Computed values

When RuSi₁₅N₃₂ (space group R-3, rhombohedral) is calculated with r2SCAN, the site magnetic moment (max.) is 1.10 Bohr magnetons, the μ_0M is 0.00 T and the energy advantage of parallel spin alignment over the best alternative arrangement is -2 meV per magnetic atom.
When BaZn₂O₃ (space group Immm, orthorhombic) is calculated with r2SCANh, the calculated E_g is 2.98 eV.
When K₄CdCl₆ (potassium hexachlorocadmate) (space group R-3c, rhombohedral) is calculated with r2SCAN+rVV10, the V/N is 27.8 Å³ per atom. In experiments on K4CdCl6 (R-3c), the volume is 28.19 Å³/atom (diffraction).
When the (0001) face of alpha-platinum dioxide (space group P-3m1, trigonal) is calculated with r2SCAN+rVV10, the E_surf is 0.27 J m⁻².
When the (11-26) surface of Zr4O (space group R-3) is calculated with PBEsol, the E_surf is 1.83 J m⁻².
When Zr8C4N3 (space group C2/m) is calculated with r2SCAN, the modulus of rigidity (G) is 154 GPa and the tensile modulus is 374 GPa.
We ran r2SCAN on LiBaSb (space group Pnma, orthorhombic) and found that its V/N is 31.0 Å³ per atom. Experiment gives LiBaSb (P63/mmc) a volume of 31.22 Å³/atom (293 K, diffraction).
When the (111) face of VZn₂Al (space group P4/mmm, tetragonal) is calculated with r2SCAN, the E_surf is 1.81 J m⁻².